Computed values

Within DFT (PBE), alpha′-FeCo is found to have an average volume per atom of 12 A^3/atom. When FeCo (Pm-3m) is measured, the volume is 11.66 Å³/atom (diffraction).
Within MACE-MPA-0 (machine-learned potential), MoNbN in P3m1, #156 is found to have a frequency of the lowest Γ-point optical mode (negative values denote imaginary frequencies) of 111.0 cm⁻¹.
Au3Zn in Pm-3m was studied in DFT (PBEsol), where its average volume per atom equals 16 A^3/atom. Experimentally, Au3Zn (Cmce) has a volume of 16.26 Å³/atom (diffraction).
Within DFT (PBEsol), NbVN₂ in P3m1, #156 is found to have an average DOS within approximately ±0.2 eV of the Fermi level of 0.546 states/eV per atom and an avg. Fermi velocity vF of 2.684 10⁵ m/s.
Within RPBE, ferruccite (sodium fluoroborate) is found to have an average volume per atom of 13 A^3/atom. Measurements on it find a volume of 12.11 Å³/atom (diffraction).
Within PET-OMat-S (machine-learned potential), WMo₃N₄ in P-3m1, #164 (+3% (0001) biaxial strain) is found to have an E_strain of 37.03 meV/atom and an avg. in-plane stress (+ = tension) of 18.28 GPa.
CdCoO₂ in P-4m2, #115 (-1% uniaxial deformation along [110]) was studied in DFT (PBE), where its calculated energy gap equals 0.0 eV.
Within DFT (PBEsol), MnP-type cobalt arsenide is found to have a θD from elastic constants of 455.7 K. As measured, CoAs (Pnma) has a Debye temperature of 397 K (orthorhombic MnP-type, single crystal, calorimetric, heat capacity).
Within DFT (PBEsol), KH₂PO₃Se in Cm, #8 is found to have a CBM effective mass of 0.43 m_e.
Within DFT (PBE), K₃Cl₂Br in P-3m1, #164 is found to have a unit-cell parameter a of 5.451 Å, a lattice constant c of 6.895 Å, a crystallographic density Dx of 2.509 g/cc, a mean nearest-neighbour distance of 3.320 Å, a min. Br–1NN distance of 3.386 Å and a largest Br–ligand distance in the first coordination shell of 3.447 Å.
Within r2SCAN meta-GGA, Al₃Sb in I4/mmm, #139 is found to have a calculated energy gap of 0.0 eV.
Ge₁₃C₃ in Cm, #8 was studied in PET-OMat-S (machine-learned potential), where its frequency of the lowest Γ-point optical mode (negative values denote imaginary frequencies) equals 47.81 cm⁻¹.